When Rb3K3Hg3Te2Se in Imm2 (at 2 GPa) is calculated with GGA-PBEsol (remark: without LO-TO splitting), the top zone-centre optical mode is 135 1/cm.
We ran r²SCAN on HfZr2Cu in P4/mmm (+1.6% biaxial strain in the (001) plane, other dimensions held) (remark: without LO-TO splitting) and found that its top zone-centre optical mode is 166 1/cm.
We ran GGA-PBEsol on rhombohedral perovskite potassium niobate (+1% uniaxial strain along [1-100]) (remark: doubtful: the cells may differ in a second way, such as a distortion that only some of them made, so their differences needn't come from the stated change; without LO-TO splitting) and found that its top zone-centre optical mode is 576 1/cm. Measurements on unstrained KNbO3 (R3m) find a highest zone-centre phonon of 600 cm⁻¹ (A1(TO) frequency).
We ran r²SCAN on B5PAs3Sb in R3m (remark: without LO-TO splitting) and found that its top zone-centre optical mode is 766 1/cm.